1. CdSb (space group Pbca): MS2 elastic tensor component C33 74.6 GPa, elastic tensor component C44 12.8 GPa, elastic tensor component C66 21.6 GPa
2. B20 CoSi (space group P213): PBE0 elastic tensor component C33 332 GPa, elastic tensor component C44 124 GPa, elastic tensor component C66 124 GPa; vs observed: C44 118.5 GPa (single crystal, 6.5 K, sound velocities)
3. rock-salt BrK: revPBE+D3 elastic tensor component C33 37.5 GPa, elastic tensor component C44 4.2 GPa, elastic tensor component C66 4.2 GPa; vs observed: C44 5.1 GPa (cubic, single crystal, 298 K)
4. perovskite F3KZn (space group Pm-3m): vdW-DF2 elastic tensor component C33 115 GPa, elastic tensor component C44 31.2 GPa, elastic tensor component C66 31.2 GPa; vs observed: C44 38.1 GPa
5. SeZn: DFT (PBE) elastic tensor component C33 79.7 GPa, elastic tensor component C44 37.1 GPa, elastic tensor component C66 37.1 GPa; vs observed: C44 44 GPa (cubic, 293 K)
6. zinc-blende GaAs (space group F-43m): r2SCAN+D4 elastic tensor component C33 120 GPa, elastic tensor component C44 61.7 GPa, elastic tensor component C66 61.7 GPa; vs observed: C44 60 GPa (zincblende, 298 K)
7. Ti5Si3 (space group P63/mcm): HSE06+D3 elastic tensor component C33 353 GPa, elastic tensor component C44 125 GPa, elastic tensor component C66 112 GPa; vs observed: C33 268 GPa (hexagonal Ti5Si3, 298 K), C44 93 GPa (hexagonal Ti5Si3, 298 K), C66 89.3 GPa (single crystal, rectangular parallelepiped resonance)
8. BBe4 (space group P4/nmm): B3LYP elastic tensor component C33 310 GPa, elastic tensor component C44 168 GPa, elastic tensor component C66 122 GPa
9. orthorhombic AsCr: revPBE elastic tensor component C33 138 GPa, elastic tensor component C44 47.4 GPa, elastic tensor component C66 97.7 GPa
10. chalcopyrite CuAlS2 (space group I-42d): revPBE elastic tensor component C33 106 GPa, elastic tensor component C44 47.4 GPa, elastic tensor component C66 46.5 GPa
11. AlB2-type B2Cr (space group P6/mmm): revPBE+D3 elastic tensor component C33 474 GPa, elastic tensor component C44 183 GPa, elastic tensor component C66 255 GPa; vs observed: C33 343.3 GPa (single crystal, 300 K, rectangular parallelepiped resonance), C44 143.1 GPa (single crystal, 300 K, rectangular parallelepiped resonance), C66 233.2 GPa (single crystal, 300 K, rectangular parallelepiped resonance)
12. B1 LaTe: r2SCAN0 elastic tensor component C33 153 GPa, elastic tensor component C44 8.3 GPa, elastic tensor component C66 8.3 GPa
13. EuO (space group Fm-3m): r2SCAN+rVV10 elastic tensor component C33 232 GPa, elastic tensor component C44 55.2 GPa, elastic tensor component C66 55.2 GPa; vs observed: C44 54.2 GPa (78 K)
14. cubic SnTe: revPBE+D3 elastic tensor component C33 147 GPa, elastic tensor component C44 15.4 GPa, elastic tensor component C66 15.4 GPa; vs observed: C44 11.72 GPa (298 K)
15. Pb5Ge3O11 (space group P3): r2SCAN0 elastic tensor component C33 84.2 GPa, elastic tensor component C44 21.4 GPa, elastic tensor component C66 22.5 GPa; vs observed: C33 94.2 GPa (298 K, ultrasonic), C44 22.4 GPa (298 K, ultrasonic pulse superposition), C66 21.1 GPa (298 K, ultrasonic)
16. GdO4V (space group I41/amd): r2SCAN+D4 elastic tensor component C33 316 GPa, elastic tensor component C44 46.3 GPa, elastic tensor component C66 14.0 GPa